Computed values

Formula	Space group	System	Method	Remark	Result	experimental value
Zn<sub>12</sub>Tm	I4/mmm	-	DFT (r2SCAN)	-	electrons per atom (filled shells, Tm 5d) 3.2; band centre from the Fermi level (filled shells, Tm 5d) -2.29 eV; electrons per atom (filled shells, Zn 3d) 10; band centre from the Fermi level (filled shells, Zn 3d) -7.87 eV	-
PuSb<sub>2</sub>	Cmce	-	r2SCAN+rVV10	-	mean Bader charge (Pu) 1.33 e; mean Bader charge (Sb) -0.67 e	-
Al<sub>4</sub>ZrSc	F-43m	-	DFT (r2SCAN)	-	volume 17.7 Å³/atom	-
GaTaSc	P4/nmm	-	DFT (r2SCAN)	-	unscreened plasma energy of free electrons 3.66 eV; least unscreened plasma energy over polarisations 0.92 eV; lowest plasmon 16.70 eV; plasmonic quality −ε1/ε2 at 633 nm 0.22; sunlight absorbed by an opaque piece 43 %; daylight through a 10 nm film 24 %	-
Ti<sub>2</sub>S<sub>3</sub>	R-3	-	DFT (r2SCAN)	-	permittivity at 633 nm (ε1) 4.0; permittivity at 633 nm (ε2) 6.2	-
In2Al4O9	P-3c1	-	GW (G0W0@r2SCAN)	-	calculated least direct gap 6.10 eV; quasiparticle weight at valence top 0.80; quasiparticle weight at conduction bottom 0.85; calculated band gap with spin-orbit coupling 6.10 eV; calculated least direct gap with spin-orbit coupling 6.10 eV	-
MgTi5Co6	Immm	-	DFT (r2SCAN)	-	mean Bader basin volume (Mg) 5.1 Å³; mean Bader basin volume (Ti) 9.9 Å³; mean Bader basin volume (Co) 17.5 Å³	-
MnGa2Se4	P-42m	-	r2SCAN+rVV10	-	Neel temperature 39 K; mean field temperature 48 K; Curie Weiss temperature -75 K; magnon bandwidth 5.6 meV; fastest magnon speed 4.4 km/s; slowest magnon speed 3.2 km/s	MnGa2Se4 (I-4): Néel temperature = 6.4 K (from the peak in heat capacity, on a single crystal), Curie-Weiss temperature = -23 K (give or take 2, by magnetic susceptibility, on a powder)
C11H9FN2O2	P-1	-	r2SCAN+rVV10 shifted to the HSE06 gap	-	refractive index at long wavelengths 1.76; electronic permittivity 3.11; refractive index at 589 nm 1.81; birefringence at long wavelengths 0.287; birefringence at 589 nm 0.326; Abbe number 22	-
Pa<sub>2</sub>H<sub>5</sub>	Ibam	-	DFT (r2SCAN)	-	mean Bader basin volume (Pa) 20.1 Å³; mean Bader basin volume (H) 5.8 Å³	-
Au<sub>2</sub>BaP<sub>4</sub>	Fddd	-	DFT (r2SCAN)	-	calculated least direct gap with spin-orbit coupling 0.89 eV	-
WFe<sub>2</sub>Li<sub>4</sub>TeO<sub>12</sub>	P1	-	r2SCAN+U	-	formation energy -1.77 eV/atom	-
Ag<sub>4</sub>Ca<sub>5</sub>Ge	P4/mmm	-	DFT (r2SCAN)	metallic, and in good metals electrons carry most of the heat	bulk over shear modulus 2.12; longitudinal sound speed 3.81 km/s; transverse sound speed 2.05 km/s; mean sound speed 2.29 km/s; Debye temperature 234 K; minimum lattice thermal conductivity 0.52 W/(m K)	-
Ba2BiInO6	Fm-3m	-	DFT (r2SCAN)	-	shear modulus 80.1 GPa; Young's modulus 200 GPa; Poisson ratio 0.25; density 7.61 g/cm³; hydrostatic bulk modulus 131 GPa; universal anisotropy index 0.02	-
Mg2Rh5AlB2	P4/mbm	-	DFT (r2SCAN)	-	electrons per atom (filled shells, Rh 4d) 8.4; band centre from the Fermi level (filled shells, Rh 4d) -2.89 eV; electrons per atom (filled shells, Al 3p) 2.2; band centre from the Fermi level (filled shells, Al 3p) -3.61 eV; electrons per atom (filled shells, B 2p) 2.4; band centre from the Fermi level (filled shells, B 2p) -4.62 eV	-
Ta<sub>2</sub>Ba<sub>2</sub>O<sub>7</sub>	Imma	-	DFT (r2SCAN)	-	elastic constant (C11) 303 GPa; elastic constant (C12) 119 GPa; elastic constant (C13) 75.7 GPa; elastic constant (C22) 253 GPa; elastic constant (C23) 108 GPa; elastic constant (C33) 250 GPa	-
Cu<sub>2</sub>RuY<sub>8</sub>	C2/m	-	DFT (r2SCAN)	-	nearest neighbours (Y–Cu) 2.73 Å; nearest neighbours (Y–Ru) 2.87 Å	-
RuNiNb<sub>6</sub>	Pm-3	-	DFT (r2SCAN)	-	interband ε2 (3 eV) 20; interband ε2 (5 eV) 12	-
Sn<sub>4</sub>Zr<sub>3</sub>Y<sub>2</sub>	P2<sub>1</sub>/c	-	DFT (r2SCAN)	-	mean Bader basin volume (Y) 17.6 Å³; mean Bader basin volume (Zr) 18.0 Å³; mean Bader basin volume (Sn) 33.3 Å³	-
K3Ce2PrS6	C2/m	-	hybrid DFT (HSE06)	4f levels left out	calculated least direct gap 2.92 eV	-
Rb<sub>4</sub>GeSiSe<sub>6</sub>	Cm	-	r2SCAN+rVV10	-	formation energy -1.08 eV/atom	-
ordered Sr<sub>0.5</sub>Ca<sub>2.5</sub>Sb<sub>2</sub>	C2/m	Sb-121 Mossbauer data	r2SCAN+rVV10	-	mean isomer shift against InSb 1.43 mm/s	-
MoCa<sub>2</sub>F<sub>8</sub>	C2/m	-	r2SCAN+U	-	quadrupole coupling size (Mo) 6.66 MHz; highest NQR line (Mo) 1.81 MHz	-
ThLa<sub>2</sub>	I4/mmm	-	DFT (r2SCAN)	-	width of hyperbolic range 0.00 eV; mean interband ε2 from 800 to 2500 nm 67	-
Pt<sub>3</sub>Pd<sub>4</sub>Zr	Immm	-	DFT (r2SCAN)	-	width of hyperbolic range 0.00 eV; mean interband ε2 from 800 to 2500 nm 50	-
Cr<sub>2</sub>YSi<sub>2</sub>	I4/mmm	-	DFT (r2SCAN)	-	field gradient Vzz (Y) -2.15 ×10²¹ V/m²; field gradient's asymmetry (Y) 0.00; field gradient Vzz (Cr) 2.06 ×10²¹ V/m²; field gradient's asymmetry (Cr) 0.00; quadrupole coupling size (Cr) 7.46 MHz; highest NQR line (Cr) 3.73 MHz	-
BaCu2Si	Pmmn	-	DFT (r2SCAN)	-	reflectance (450 nm) 40 %; reflectance (550 nm) 52 %; reflectance (633 nm) 54 %; reflectance (650 nm) 54 %	-
CuPd<sub>2</sub>Ca<sub>2</sub>	C2/c	-	DFT (r2SCAN)	-	resistivity times mean free path along worst axis 25.0 ×10⁻¹⁶ Ω m²	-
PbZrY	P4/nmm	-	DFT (r2SCAN)	-	nearest neighbours (Zr–Zr) 3.11 Å; nearest neighbours (Y–Pb) 3.16 Å; nearest neighbours (Zr–Pb) 3.16 Å	-
GaCsS<sub>2</sub>-mC16	-	-	r2SCAN+rVV10	-	hole mass (at 11° from the normal to the ab plane) 1.7 m_e; hole mass (at 11° from a) 2.2 m_e; hole mass (along b) 24 m_e	-
Zr6Cu16Al7	Fm-3m	-	DFT (r2SCAN)	-	mean Bader basin volume (Zr) 16.1 Å³; mean Bader basin volume (Cu) 16.5 Å³; mean Bader basin volume (Al) 8.3 Å³	-
Au<sub>2</sub>SeCl<sub>2</sub>	P-1	-	r2SCAN+rVV10	-	mean Bader charge (Au) 0.35 e; mean Bader charge (Se) 0.12 e; mean Bader charge (Cl) -0.41 e	-